We ran HSE06 on Bi on the Sr site (BiSr) in BaSr<sub>2</sub>Sc<sub>2</sub>O<sub>6</sub> (I4/mmm, #139) (1/6 substitution) (remark: doubtful) and found that its theoretical largest spacing between adjacent energy levels near the Fermi level is 2.468 eV, its total spin magnetic moment of the cell is 0.500 μB and its maximum local spin moment is 0.245 μB.

We ran rMS-RPBEl on the (110) Ge<sub>2</sub>C surface (I4<sub>1</sub>/amd, #141) (film 11.0 angstroms in thickness) and found that its DOS within ~0.2 eV of E<sub>F</sub> is 0.260 states/eV per atom.

We ran WC on Ti on the In site (TiIn) in TlCu<sub>2</sub>InCl<sub>6</sub> (R-3, #148) (1/4 substitution) and found that its total spin magnetic moment of the cell is 0.999 μB and its maximum local spin moment is 0.806 μB.

We ran r²SCAN on FeP (C2/m) and found that its theoretical energy band gap is 0.00 eV.

We ran PBEsol on Ni<sub>3</sub>GeSe<sub>4</sub> (Amm2, #38) and found that its DOS within ~0.4 eV of E<sub>F</sub> is 0.781 states/eV per atom.

When the (101) NiAuSn<sub>4</sub> surface (P4/mmm, #123) (film 14.9 angstroms in thickness) is calculated with HSE06, the E<sub>vac</sub> − E<sub>F</sub> is 4.26 eV.

We ran LDA on TiNiAl<sub>6</sub> (C2/m, #12) and found that its DOS within ~0.2 eV of E<sub>F</sub> is 0.423 states/eV per atom.

We ran HSE06 on Ta substituting for Hf (6-fold site) in Hf3Ge2 (P4/mbm) (1 in 18) and found that its DOS within ~0.4 eV of E<sub>F</sub> is 0.476 states/eV per atom.

We ran r²SCAN+rVV10 on the (100) MgLaPd<sub>2</sub>Al surface (P4/nmm, #129) (film 12.8 angstroms in thickness) and found that its DOS within ~0.2 eV of E<sub>F</sub> is 0.619 states/eV per atom.

When a neutral Ta vacancy (VTa) in KLi<sub>6</sub>TaO<sub>6</sub> (R-3m, #166) (simulation box of 56 atoms) is calculated with MS-PBEl, the theoretical largest spacing between adjacent energy levels near the Fermi level is 3.516 eV and the theoretical highest occupied to lowest unoccupied eigenvalue gap is 0.678 eV.

We ran vdW-DF3-opt2 on the (11-20) PdGaO<sub>2</sub> surface (R-3m, #166) (film 4.4 angstroms in thickness) and found that its E<sub>vac</sub> − E<sub>F</sub> is 4.72 eV.

We ran DD-r²SCANH on Bi on the S site (BiS) in SrLa<sub>2</sub>S<sub>2</sub>F<sub>4</sub> (I4/mmm, #139) (1/8 substitution) and found that its theoretical largest spacing between adjacent energy levels near the Fermi level is 1.808 eV, its theoretical highest occupied to lowest unoccupied eigenvalue gap is 1.808 eV, its total spin magnetic moment of the cell is 1 μB and its maximum local spin moment is 0.450 μB.

We ran PBEsol+DMFT on Magnéli phase tetratitanium heptaoxide and found that its maximum dynamically screened moment of a d shell in the paramagnetic state is 0.551 μB and its maximum instantaneous local moment of a d shell is 1.355 μB.

We ran r²SCAN on Na substituting for Si (site 2 of 2) in α-Si3N4 (P31c) (1 in 24) (remark: doubtful: two programs disagree under PBEsol) and found that its total spin magnetic moment of the cell is 3 μB.

We ran r²SCAN on a neutral Y vacancy (VY) (14-fold site) in Y<sub>3</sub>AlN (Cmcm, #63) (simulation box of 30 atoms) and found that its largest atomic shift in the host crystal is 0.205 angstrom.

We ran rVV10 on GaAlSeS (P-3m1, #164) and found that its theoretical energy band gap is 1.17 eV.

We ran PET-OMat-S (machine-learned potential) on RhCuNi<sub>2</sub>Pd<sub>2</sub> (I4mm, #107) and found that its cell volume per atom is 13.1 Å³/atom.

When ordered CdSe0.25S0.25Te0.5 (I-4) is calculated with N12-SX (remark: doubtful: it includes the strain energy of another functional's geometry), the formation energy referenced to the I-42d phases of Cd<sub>2</sub>SeTe and Cd<sub>2</sub>STe is 0.651 meV atom⁻¹.

When the (100) HfPdCu surface (I4mm, #107) (film 8.4 angstroms in thickness) is calculated with r²SCAN, the E<sub>vac</sub> − E<sub>F</sub> is 4.08 eV.

When the (100) surface of CoNi3 (Imm2) (4.9 Å film) is calculated with PBEsol, the ⟨d<sub>NN</sub>⟩ is 2.368 angstrom, the separation of the film's two opposite outermost atomic planes is 3.498 angstrom and the shortest nearest-neighbor distance is 2.325 angstrom.

When the (100) V<sub>2</sub>WSi<sub>2</sub> surface (P4/mbm, #127) (film 12.9 angstroms in thickness) is calculated with LDA, the E<sub>vac</sub> − E<sub>F</sub> is 4.67 eV.

We ran HSEsol on cobaltous oxide (CoO) (P6<sub>3</sub>mc, #186) (remark: not the ground state) and found that its magnetic moment per atom is 1.50 μB per atom.

We ran HSE06 on UPS (P4/nmm) and found that its DOS within ~0.2 eV of E<sub>F</sub> is 0.294 states/eV per atom, its spin polarisation of the electronic states near the Fermi level is 22.50 % and its maximum local spin moment is 1.880 μB. Experimentally, it has an ordered moment of 1.6 μB (ZrSiS type, for U).

When the (001) surface of rock-salt SnSe (Fm-3m) (14.9 Å film) is calculated with HSE06, the electron affinity (EA) is 3.81 eV. As measured, SnSe (orthorhombic (GeS-type, Pnma)) has an electron affinity of 4.03 eV ((100) face, photoemission plus optical absorption).